Q: What does DFT-PBEsol give for Ga2Ir in P4/mmm (remark: without LO-TO splitting)?
A: The maximum zone-center phonon frequency (no LO-TO splitting) is 249 cm⁻¹.

Task: estimate the SevenNet-l3i5 (machine-learned potential) result for tetragonal S2Si in I-42d (remark: without LO-TO splitting).
Answer: maximum zone-center phonon frequency (no LO-TO splitting) 504 cm⁻¹
When S2Si (bulk chain structure of edge-sharing tetrahedra, Ibam) is measured, the highest zone-centre phonon is 630 cm⁻¹ (Raman).

Q: What does DFT-PBEsol give for zinc-blende CdSe (+2% biaxial strain in the (001) plane) (remark: without LO-TO splitting)?
A: The maximum zone-center phonon frequency (no LO-TO splitting) is 165 cm⁻¹.
Experimentally, unstrained CdSe (zincblende, F-43m) has a zone-centre TO phonon of 169 cm⁻¹ (300 K).

Task: estimate the optB88-vdW result for 1T-HfSe2 (+0.8% biaxial strain in the (0001) plane) (remark: without LO-TO splitting).
Answer: maximum zone-center phonon frequency (no LO-TO splitting) 216 cm⁻¹

Task: estimate the SevenNet-l3i5 (machine-learned potential) result for Hf3AuZn2 in P-3m1 (remark: without LO-TO splitting).
Answer: maximum zone-center phonon frequency (no LO-TO splitting) 151 cm⁻¹

Q: What does DFT-PBEsol give for LuO4Ta in P-4m2 (remark: without LO-TO splitting)?
A: The maximum zone-center phonon frequency (no LO-TO splitting) is 672 cm⁻¹.

Q: What does MACE-MPA-0 (machine-learned potential) give for NiHgF3 in Pm-3m (remark: without LO-TO splitting)?
A: The maximum zone-center phonon frequency (no LO-TO splitting) is 402 cm⁻¹.

Task: estimate the PET-OMAD-S (machine-learned potential) result for Ga2PSb in P-4m2 (+3% biaxial strain in the (001) plane) (remark: without LO-TO splitting).
Answer: maximum zone-center phonon frequency (no LO-TO splitting) 306 cm⁻¹

Q: What does DFT-PBE give for α-quartz O2Si in P3221 (remark: without LO-TO splitting)?
A: The maximum zone-center phonon frequency (no LO-TO splitting) is 1137 cm⁻¹.
When it is measured, the highest zone-centre phonon is 1157 cm⁻¹ (1.5 K, infrared reflectivity fit).

Task: estimate the PET-OMat-S (machine-learned potential) result for AsGa in P63mc (on the lattice of GaP) (remark: without LO-TO splitting).
Answer: maximum zone-center phonon frequency (no LO-TO splitting) 293 cm⁻¹
Experiment gives AsGa (P63mc) a highest zone-centre phonon of 267 cm⁻¹ (nanostructure, Raman scattering at room temperature).

Task: estimate the SevenNet-0 (machine-learned potential) result for Ge3MnSSe3 in R3m (remark: doubtful: it relaxed to a cell whose proportions differ from the given one's by over 8%; without LO-TO splitting).
Answer: maximum zone-center phonon frequency (no LO-TO splitting) 226 cm⁻¹

Task: estimate the DFT-PBE result for Tl2CdGeTe4 in I-42m (-2% uniaxial strain along [001]) (remark: without LO-TO splitting).
Answer: maximum zone-center phonon frequency (no LO-TO splitting) 206 cm⁻¹

Task: estimate the DFT-PBE result for BaCd2P2 in P-3m1 (-2.4% biaxial strain in the (0001) plane) (remark: without LO-TO splitting).
Answer: maximum zone-center phonon frequency (no LO-TO splitting) 249 cm⁻¹
Measurements on unstrained BaCd2P2 (P-3m1) find a highest zone-centre phonon of 262 cm⁻¹ (powder, Raman).

Q: What does PET-MAD-S 1.6 (machine-learned potential) give for N8SiTi5 in R-3m (remark: without LO-TO splitting)?
A: The maximum zone-center phonon frequency (no LO-TO splitting) is 834 cm⁻¹.

Task: estimate the DFT-r2SCAN result for L12 Ir3Nb (remark: without LO-TO splitting).
Answer: maximum zone-center phonon frequency (no LO-TO splitting) 169 cm⁻¹

Q: What does DFT-PBE give for O2Ti in P42/nmc (remark: without LO-TO splitting)?
A: The maximum zone-center phonon frequency (no LO-TO splitting) is 633 cm⁻¹.
As measured, O2Ti (rutile, P42/mnm) has a highest zone-centre phonon of 826 cm⁻¹ (Raman-active B2g mode).

Q: What does DFT-PBEsol give for beta-O2Pb (remark: without LO-TO splitting)?
A: The maximum zone-center phonon frequency (no LO-TO splitting) is 613 cm⁻¹.
When it is measured, the highest zone-centre phonon is 653 cm⁻¹ (Raman).

Q: What does PET-OMat-S (machine-learned potential) give for AuPd3Sn4 in C2/m (remark: without LO-TO splitting)?
A: The maximum zone-center phonon frequency (no LO-TO splitting) is 188 cm⁻¹.

Q: What does DFT (LDA) give for vacancy-ordered double perovskite Br6K2Pt (+3% biaxial strain in the (001) plane) (remark: without LO-TO splitting)?
A: The maximum zone-center phonon frequency (no LO-TO splitting) is 248 cm⁻¹.
In experiments on unstrained Br6K2Pt (cubic, Fm-3m), the highest zone-centre phonon is 251 cm⁻¹ (powder, infrared and INS).

Task: estimate the DFT-PBEsol result for O4SiTi in I-4 (remark: without LO-TO splitting).
Answer: maximum zone-center phonon frequency (no LO-TO splitting) 1071 cm⁻¹

Task: estimate the DFT-PBE result for Hg3S2Se in P3m1 (at 6 GPa) (remark: without LO-TO splitting).
Answer: maximum zone-center phonon frequency (no LO-TO splitting) 292 cm⁻¹

Task: estimate the r2SCAN+D4 result for AlInN2 in P3m1 (remark: without LO-TO splitting).
Answer: maximum zone-center phonon frequency (no LO-TO splitting) 731 cm⁻¹

Q: What does DFT-PBE give for Cd4S3Se in R3m (remark: without LO-TO splitting)?
A: The maximum zone-center phonon frequency (no LO-TO splitting) is 279 cm⁻¹.

Task: estimate the DFT (LDA) result for SrPd2As2 in I4/mmm (at 2 GPa) (remark: without LO-TO splitting).
Answer: maximum zone-center phonon frequency (no LO-TO splitting) 236 cm⁻¹